## SnTi₂ (P6₃/mmc, no. 194), under biaxial strain of -1.5% in the (0001) plane
PET-OMat-S (machine-learned potential) results
lowest zone-center optical phonon frequency (negative if imaginary): 18.84 cm-1

## Ni₃RuLu₂ (R-3m, no. 166)
r2SCAN-L results
remark: doubtful: it includes the strain energy of another functional's geometry
formation energy per atom: -0.4 eV/atom

## Li₂Rb₂TeSe (Imma, no. 74)
DFT-LDA results
average volume per atom: 27 Å^3/atom

## Ga₆ScMg (P4/mmm, no. 123)
N12 results
N(E) within ~0.2 eV of E_F: 0.456 states/eV per atom

## AlInSe₃ (R3c, no. 161)
DFT (PBEsol) results
elastic modulus C33: 110.1 GPa
elastic modulus C44: 23.60 GPa
polycrystalline Poisson's ratio ν (Hill average): 0.322
longitudinal wave speed c_L in a polycrystal: 4.423 km s⁻¹
transverse elastic wave velocity in the polycrystal: 2.266 km s⁻¹
Debye characteristic temperature from elastic data: 267.0 K

## ruthenium metal (Ru) (R-3m, no. 166)
DFT (r2SCAN) results
lowest zone-center optical phonon frequency (negative if imaginary): 130.6 cm-1

## Fe2BiSbO8 (Immm)
DFT (PBEsol) results
remark: not the ground state
N(E) within ~0.4 eV of E_F: 0.460 states/eV per atom
spin polarisation of the electronic states near the Fermi level: -45.05 %
maximum local spin moment: 1.960 Bohr magnetons

## GaAlS2Se (Cm), -2.4% uniaxial strain along [010]
PBEsol on HSE06 bands with spin–orbit coupling results
one-third of the trace of the electron mobility tensor at room temperature: 182.6 cm²/Vs
μ_n (∥ stress, 300 K): 178.4 cm²/Vs
mean transverse electron mobility (⊥ to the loading axis, 300 K): 184.7 cm²/Vs
μ_p at room temperature (isotropic average): 17.63 cm²/Vs
μ_p (∥ stress, 300 K): 35.02 cm²/Vs
μ_p (⊥ stress, avg., 300 K): 8.940 cm²/Vs

## PtCd (P4/nmm)
optB88-vdW results
formation energy per atom: -0.2 eV/atom

## beta-elemental tin (I4₁/amd, no. 141)
DFT (r2SCAN) results
cell parameter a: 5.865 Å
c: 3.205 Å
calculated density: 7.150 g/cm3
mean NN distance: 3.040 Å
shortest center-to-vertex distance in the Sn coordination polyhedron: 3.040 Å
distance from Sn to its farthest first-shell neighbor: 3.205 Å
experiment: a = 5.831, c = 3.182 Å (β), density 7.31 g/cm³ (β (white), 293 K)

## W₂S₃O₃ (C2/m, no. 12)
DFT (PBEsol) results
N(E) within ~0.4 eV of E_F: 0.162 states/eV per atom
G_VRH: 30.75 GPa
E_VRH: 75.43 GPa
ω_max(Γ) of the simulation cell: 842.6 cm-1
polycrystalline Poisson's ratio ν (Hill average): 0.226
longitudinal wave speed c_L in a polycrystal: 4.100 km s⁻¹

## silver lanthanum double molybdate (LaAgMo₂O₈) (I-4, no. 82), (001) in-plane biaxial strain of +3%, no out-of-plane cell relaxation
DFT (r2SCAN) results
remark: without LO-TO splitting
highest Γ-point phonon frequency: 888 cm-1

## SrRbAs (P4/nmm, no. 129)
HLE17 results
theoretical lowest direct bandgap: 1.687 eV

## YRhP (P-62m)
DFT (PBEsol) results
bulk modulus: 156 GPa

## BiBa₂SbO₅ (P2₁, no. 4)
r2SCAN+D4 results
formation energy per atom: -2.2 eV/atom

## Mn₄CdMgTe₆ (P3m1, no. 156), in the MgCdZn₄Te₆ lattice
hybrid DFT (HSE06) results
theoretical band gap E_g: 1.5 eV

## Al2Ga2NAs3 (Cm)
DFT (PBEsol) results
average volume per atom: 19 Å^3/atom

## Cu₃Ag₅ (P4/mmm, no. 123), uniaxially strained by -0.75% along [110]
EAM (force field) results
energy relative to the unstrained structure: 0.120 meV atom⁻¹
σ (uniaxial, tension positive): -0.347 GPa

## GePbC₃ (R-3m, no. 166)
rVV10 results
lowest zone-center optical phonon frequency (negative if imaginary): -126.5 cm-1

## Al₂AuPdTa₂ (C2/m, no. 12)
r2SCAN+rVV10 results
N(E) within ~0.2 eV of E_F: 0.540 states/eV per atom

## TiAuAgLi₂S₄ (I222, no. 23)
PBEsol+DMFT results
largest local d moment surviving at long times in the paramagnet: 0.056 Bohr magnetons
largest instantaneous d-shell magnetic moment: 1.501 Bohr magnetons

## HfSeH₂ (R3m, no. 160), in the HfSH₂ lattice
TM results
theoretical lowest direct bandgap: 0.877 eV

## TiRhAl5 (P4/mmm)
PET-OMat-S (machine-learned potential) results
elastic modulus C44: 70.17 GPa
polycrystalline Poisson's ratio ν (Hill average): 0.263
longitudinal wave speed c_L in a polycrystal: 7.001 km s⁻¹
transverse elastic wave velocity in the polycrystal: 3.972 km s⁻¹
Debye characteristic temperature from elastic data: 518.9 K

## Al₂CaTe₂Se₂ (Pnc2, no. 30)
DFT (PBEsol) results
transverse elastic wave velocity in the polycrystal: 2.005 km s⁻¹
Debye characteristic temperature from elastic data: 220.5 K

## ZrNbAl4 (F-43m)
DFT (r2SCAN) results
N(E) within ~0.2 eV of E_F: 0.373 states/eV per atom
unscreened plasma energy averaged over polarisation directions: 3.955 eV
(ρλ)_avg over directions: 17.80 10⁻¹⁶ Ω m²

## AlGaNP (P3m1, no. 156), uniaxially strained by -1.5% along [11-20]
hybrid DFT (HSE06) results
average volume per atom: 15 Å^3/atom

## Mo₃S₃Se₂Te (Cm, no. 8), under biaxial strain of -0.75% in the (001) plane
r2SCAN+D3(BJ) results
cell parameter a: 16.81 Å
b lattice parameter: 3.251 Å
c: 6.808 Å
calculated density: 6.219 g/cm3
mean NN distance: 2.455 Å
shortest center-to-vertex distance in the S coordination polyhedron: 2.387 Å

## Zn₂Ni₃La (Cmmm, no. 65)
SG4 results
N(E) within ~0.2 eV of E_F: 0.631 states/eV per atom

## MgSc₂O₄ (R3m, no. 160)
DFT (PBEsol) results
elastic modulus C13: 90.79 GPa
elastic modulus C33: 198.4 GPa
elastic modulus C44: 67.01 GPa
polycrystalline Poisson's ratio ν (Hill average): 0.323
longitudinal wave speed c_L in a polycrystal: 8.117 km s⁻¹
transverse elastic wave velocity in the polycrystal: 4.151 km s⁻¹

## Cd₂MgCaO₄ (Cmmm, no. 65)
hybrid DFT (HSE06) results
energy relative to the composition-weighted average of CaMg₃O₄ and CaCd₃O₄ in their Cmmm forms: 26.29 meV atom⁻¹

## silicon dioxide (SiO₂) (C222₁, no. 20), uniaxially strained by +4.5% along [001]
hybrid DFT (HSE06) results
remark: doubtful: the cell's symmetry or starting geometry may have kept it from a lower structure
theoretical lowest direct bandgap: 7.416 eV
experiment: unstrained SiO2 (P42/mnm): optical gap 8.75 eV (single crystal, 290 K, optical absorption threshold)

## BiIn₂Au₂Sb (P-4m2, no. 115)
PET-OMat-S (machine-learned potential) results
G_VRH: 7.80 GPa
E_VRH: 22.43 GPa
elastic modulus C11: 75.31 GPa
elastic modulus C12: 62.17 GPa
elastic modulus C13: 51.16 GPa
elastic modulus C33: 73.04 GPa